First-principles data

[PBEsol] NbPt3 (Pm-3m) (remark: without LO-TO splitting): highest-frequency Γ mode without LO–TO splitting = 168 cm^-1
[HSE06] Y2SbTe (R3m): volume per atom = 29.8 Å³/atom
[PET-OMat-S (machine-learned potential)] CGe₂Si₄Sn (Cm), -3% biaxial strain in the (001) plane: energy difference ΔE with respect to the unstrained lattice = 16.77 meV per atom, avg. in-plane stress (+ = tension) = -4.551 GPa
[PBEsol] orthorhombic nickel germanide (Pnma), -1.5% uniaxial strain along [010]: volume per atom = 13.1 Å³/atom [measured: unstrained NiGe (Pnma): volume 13.40 Å³/atom (diffraction)]
[LDA] Hg₄S₂SeTe (C2/m) (remark: doubtful: it includes the strain energy of another functional's geometry): formation energy = -0.08 eV per atom
[HSE06] Ag₂CaLa (Fm3̄m): volume per atom = 27.1 Å³/atom
[PBEsol] La₂O₂S₃Sr₂ (C2/m): ΘD (elastic) = 284.2 K
[PET-OMAD-S (machine-learned potential)] SrMg2In (F-43m): volume per atom = 26.2 Å³/atom